DFT results

formula  space group  method  volume [Å³/atom]  lab value
GaN4Sc2Y  I-4m2  GGA-PBE  12.1  -
AlMnY  P4/nmm  PET-OMat-S (machine-learned potential)  20.5  -
InAl4P3As2  Imm2  GGA-PBEsol  22.3  -
ordered Ge1.5Sn1.5N4  P-6  GGA-PBEsol  14.2  -
ordered Ta0.5Nb0.5N  Pc  rSCAN  10.9  -
C3Hf2Ti  Cmmm  r²SCAN  11.8  -
ordered Ti2CTe0.5Se1.5  Amm2  rev-vdW-DF2  20.3  -
hexagonal Ni2P  -  PET-OMat-S (machine-learned potential)  11.1  volume = 11.17 Å³/atom (diffraction)
Pd3BiSbSe2  C2/m  PET-OMAD-S (machine-learned potential)  20.7  -
Ni3Ir  Pm-3m  GGA-PBE  11.8  -
alpha-quartz GeO2  P3221  r²SCAN  13.6  volume = 13.54 Å³/atom (298 K, diffraction)
O5SnW  Pm  PET-MAD-S 1.6 (machine-learned potential)  12.8  -
ordered Sc0.6Ga0.2Al0.1In0.1N  Amm2  GGA-PBEsol  10.8  -
ordered Ge0.25Si0.75  R3m  PET-MAD-S 1.6 (machine-learned potential)  20.8  -
CNbPTa  P-6m2  GGA-PBE  16.5  -
FeNi  P-6m2  MACE-MPA-0 (machine-learned potential)  11.4  FeNi (P4/mmm): volume = 11.49 Å³/atom (diffraction)